Simulation summary

## NaCuSnGeTe3 (#186)
HSEsol results
E_f: -0.34 eV/atom

## AgScSe2 (P3m1)
r2SCAN meta-GGA results
magnetization M: 0.00 μB/atom

## Gd2C (P-3m1)
r2SCAN meta-GGA results
maximum local magnetic moment: 7.10 μB
saturation magnetisation μ_0M_s: 2.62 T
abs(P(E_F)): 84 %
lowest energy among non-FM spin configurations, referenced to FM: 90 meV per magnetic atom
lab value: Gd2C (anti-CdCl2-type layered rhombohedral, R-3m): saturation moment per atom = 5.2 μB (single crystal, 2 K, vibrating sample magnetometry)

## Zr7TaN8 (#225)
r2SCAN meta-GGA results
modulus of elasticity in shear: 157 GPa
E-modulus: 395 GPa

## K2Na2InAl3Bi4Sb12 (Pm)
HSE06 hybrid DFT results
calculated smallest direct gap: 0.69 eV

## HgPo (#58)
r2SCAN+rVV10 results
B_0: 29 GPa

## Cd2GaAsS2 (#31)
HSE06 hybrid DFT results
calculated band gap: 1.43 eV

## Al2Mo3N6 (#193)
r2SCAN+rVV10 results
magnetization M: 0.00 μB/atom

## TiO2 (#60)
HSE06 hybrid DFT results
E_f: -3.18 eV/atom
lab value: TiO2 (P42/mnm): formation enthalpy = -943.9 kJ/mol (298 K, CODATA review of thermochemical data)

## CaZnGaSi5As2 (#164)
r2SCAN meta-GGA results
B_0: 78 GPa

## 3R-LaCuO2
HSE06 hybrid DFT results
calculated smallest direct gap: 3.94 eV

## zincblende LaN
HSE06 hybrid DFT results
E_f: -1.29 eV/atom
lab value: LaN (rock salt, Fm-3m): formation enthalpy = -302 kJ/mol

## Au3TaTe4 (#215), temperature: 300
r2SCAN+rVV10 results
max. principal κ_L (300 K, BTE, r2SCAN): 1.81 W m-1 K-1
mean κ_lat at 300 K with no phonon–isotope scattering (r2SCAN phonon BTE): 1.82 W m-1 K-1
τ_4ph⁻¹/τ_tot⁻¹ for heat-carrying modes (r2SCAN-BTE, T = 300 K): 22.0 %
Λ_50 at 300 K (phonon BTE, r2SCAN): 88.6 nm
lattice thermal conductivity along the a axis at 300 K from the Boltzmann transport equation with r2SCAN: 1.81 W m-1 K-1
b-axis lattice thermal conductivity at 300 K from the Boltzmann transport equation with r2SCAN: 1.81 W m-1 K-1

## CuTe2 (#164)
r2SCAN+rVV10 results
mean atomic volume: 23.2 Å³ per atom

## Bi2MgO6 (#60)
r2SCAN meta-GGA results
modulus of elasticity in shear: 66 GPa
E-modulus: 170 GPa

## La2HfO5 (#62)
r2SCAN meta-GGA results
B_0: 123 GPa

## Na2W2O7 (Ima2)
r2SCAN meta-GGA results
ε_elec from r2SCAN: 4.26

## Sc8Sb7Te (#225)
r2SCAN+rVV10 results
modulus of elasticity in shear: 44 GPa
E-modulus: 109 GPa

## CdZn2MoN4 (#31)
Meep, on r2SCAN with the gap of HSE06 results
WGP extinction ratio at 193 nm: 32.9 dB
wire-grid polarizer transmittance at 193 nm: 24 %

## La9Bi7O16Se8 (Amm2)
HSE06 hybrid DFT results
calculated band gap: 2.80 eV

## YTaRhIrSb2 (I212121), (011) surface
r2SCAN meta-GGA results
remark: may be polar
surface formation energy: 1.70 J/m²

## Sn2TeS (Pmn21)
HSE06 hybrid DFT results
mean atomic volume: 29.4 Å³ per atom

## CsCl-type ScRu
anisotropic Eliashberg theory in r2SCAN results
superconducting transition temperature from anisotropic Eliashberg theory in r2SCAN, including any correction for spin-orbit coupling: 0.2 K

## PbBiTe4 (#164)
r2SCAN meta-GGA results
magnetization M: 0.00 μB/atom